First-principles data

hafnium cobalt nickel silicide HfCoNiSi2 (space group #12), (010) face, 5.5 Å film; DFT-PBEsol; WF 4.69 eV
fluorite-type CoSi2 (space group Fm-3m), (111) surface, 12.3 Å film; DFT-PBE; WF 4.92 eV; vs measured: CoSi2 (Fm-3m): work function 4.62 eV (polycrystal)
intermetallic NiPd (space group #166), (11-20) face, 5.3 Å film; DFT (LDA); WF 5.12 eV
GeSi2C2Sn (space group #156), (11-20) face, 7.0 Å film; DFT-PBEsol; WF 4.75 eV
ε-iron monosilicide (space group #198), (001) face, 6.6 Å film; DFT-PBE (remark: doubtful); WF 4.66 eV
intermetallic AuCu2Al (space group #47), (110) face, 8.8 Å film; DFT-PBEsol; WF 4.87 eV
Pb3CSe (space group #156), two-dimensional crystal, 2 layers; DFT-r2SCAN (remark: doubtful); WF 3.60 eV
pyrite-type NiS2 (space group Pa-3), (001) surface, 8.3 Å film; DFT-PBEsol; WF 4.94 eV
VSe2 (vanadium(IV) selenide) (space group #164), two-dimensional crystal, 5 layers; r2SCAN+rVV10; WF 5.21 eV; vs measured: VSe2 (P-3m1): work function 5 eV (film, 1 layer, 300 K, synchrotron photoemission)
HfWO4 (space group Cmmm), (010) surface, 10.5 Å film; RPBE; WF 3.18 eV
InAlTe3 (space group Cm), sheet, 2 layers; PBEsol+D3; WF 4.88 eV
SnSb2Te4, Bi substituting for Sn in a sheet, under +1% of biaxial strain in its plane, 1 in 4; PBE+D3(BJ); WF 4.14 eV